According to r2SCAN, Ni7 Pt1 [P-6m2, hexagonal] (+1.5% [11-20] uniaxial strain, lateral dimensions fixed) has a DOS near EF (about ±0.2 eV) of 1.506 states/eV per atom, a spin polarization near the Fermi level of -79.91 % and a maximum spin magnetic moment on a single atom of 0.783 Bohr magnetons.
At the HSE06 level, Al3 Pt2 [P63/mmc, hexagonal] shows a DOS near EF (about ±0.2 eV) of 0.348 states/eV per atom.
According to HSEsol, ordered Mo0.5W0.5C [P-6m2, hexagonal] has a DOS near EF (about ±0.2 eV) of 0.126 states/eV per atom, a Hill-averaged shear modulus GH of 301.9 GPa, a polycrystalline Young's modulus (Hill) of 731.7 GPa, a c11 of 749.9 GPa, a c12 of 266.1 GPa and a c13 of 190.1 GPa.
According to LDA, nickeline (nickel monoarsenide) [P63/mmc, hexagonal] has a DOS near EF (about ±0.2 eV) of 0.569 states/eV per atom and a mean magnitude of the group velocity on the Fermi surface of 5.373 10⁵ m/s.
At the HSE06 level, Mo1 Pt1 Te6 V1 [Cm, monoclinic] shows a DOS near EF (about ±0.2 eV) of 0.240 states/eV per atom.
At the LDA level, Ag2 Co4 Ti1 W1 [P-4m2, tetragonal] shows a DOS near EF (about ±0.2 eV) of 0.408 states/eV per atom.
At the rMS-RPBEl level, Co1 Fe3 Mn1 Ni1 [P4mm, tetragonal] (+1.6% (001) biaxial strain, out-of-plane dimension fixed) shows a DOS near EF (about ±0.2 eV) of 1.012 states/eV per atom, a spin polarization near the Fermi level of -39.12 % and a maximum spin magnetic moment on a single atom of 2.956 Bohr magnetons.
At the WC level, MgZrPd2 [P63/mmc] shows a DOS near EF (about ±0.2 eV) of 0.640 states/eV per atom.
At the LDA level, Se6 Ti2 W1 [C2/m, monoclinic] shows a DOS near EF (about ±0.2 eV) of 0.599 states/eV per atom.
According to r²SCAN-L, NpP [Fm-3m] has a DOS near EF (about ±0.2 eV) of 1.397 states/eV per atom, a mean magnitude of the group velocity on the Fermi surface of 1.341 10⁵ m/s, a spin polarization near the Fermi level of 80.09 % and a maximum spin magnetic moment on a single atom of 3.630 Bohr magnetons. As measured, NpP (Fm-3m) has an ordered moment of 2.2 μB (for Np).
At the N12-SX level, AuSnBi [I4mm] shows a DOS near EF (about ±0.2 eV) of 0.324 states/eV per atom.
At the HSEsol level, Cu2 Si2 Zn1 [C2/m, monoclinic] (under biaxial strain of +1% in the (001) plane) shows a DOS near EF (about ±0.2 eV) of 0.233 states/eV per atom and a ⟨σ∥⟩ (tension positive) of 1.787 GPa.
At the MS-PBEl level, Nb5Re2 [R-3m] shows a DOS near EF (about ±0.2 eV) of 0.526 states/eV per atom.
At the LDA level, Co4 Ni3 Pt1 [P3m1, trigonal] shows a DOS near EF (about ±0.2 eV) of 1.298 states/eV per atom, a spin polarization near the Fermi level of -69.49 % and a maximum spin magnetic moment on a single atom of 1.643 Bohr magnetons.
At the r2SCAN level, Cu2 Ni1 Sn1 [R3m, rhombohedral] (pressurized to 10 GPa) shows a DOS near EF (about ±0.2 eV) of 0.376 states/eV per atom.
According to r2SCAN, Cu8 V1 [I4/mmm, tetragonal] (+4.5% [001] uniaxial strain, lateral dimensions fixed) (remark: not the ground state) has a DOS near EF (about ±0.2 eV) of 0.417 states/eV per atom, a spin polarization near the Fermi level of 20.42 %, a maximum spin magnetic moment on a single atom of 2.171 Bohr magnetons, a strain energy of 13.63 meV per atom and a tension-positive uniaxial stress of 7.955 GPa.
At the PBEsol level, B1 Co6 Pb2 [P-62m, hexagonal] shows a DOS near EF (about ±0.2 eV) of 1.459 states/eV per atom, a spin polarization near the Fermi level of -74.96 % and a maximum spin magnetic moment on a single atom of 1.208 Bohr magnetons.
At the r2SCAN level, Al1 Ga2 Ni1 Pd2 Ti3 [Amm2, orthorhombic] shows a DOS near EF (about ±0.2 eV) of 0.599 states/eV per atom.
At the OFR2 level, Cu2 Mg3 Pt1 Y3 [P-62m, hexagonal] (pressurized to 4 GPa) shows a DOS near EF (about ±0.2 eV) of 0.970 states/eV per atom.
According to PBEsol, Ag4Au5Mn [P2/m] (remark: not the ground state) has a DOS near EF (about ±0.2 eV) of 0.334 states/eV per atom, a spin polarization near the Fermi level of -21.89 % and a maximum spin magnetic moment on a single atom of 3.987 Bohr magnetons.
According to HSEsol, Ba5Ga [P4/mmm] has a DOS near EF (about ±0.2 eV) of 1.018 states/eV per atom.
At the SCAN+rVV10 level, Pd3In [Pm-3m] (+3.6% biaxial strain in the (110) plane) shows a DOS near EF (about ±0.2 eV) of 0.745 states/eV per atom, a mean magnitude of the group velocity on the Fermi surface of 3.815 10⁵ m/s, a strain energy of 27.63 meV per atom and a ⟨σ∥⟩ (tension positive) of 7.882 GPa.
At the TM level, inverse Heusler Mn2CoGe [F-43m] (remark: doubtful) shows a DOS near EF (about ±0.2 eV) of 0.717 states/eV per atom, a mean magnitude of the group velocity on the Fermi surface of 1.502 10⁵ m/s, a spin polarization near the Fermi level of 99.83 % and a maximum spin magnetic moment on a single atom of 2.755 Bohr magnetons.
At the PBEsol+D3(BJ) level, aluminium antimonide [Cm, monoclinic] (remark: doubtful) shows a DOS near EF (about ±0.2 eV) of 0.311 states/eV per atom.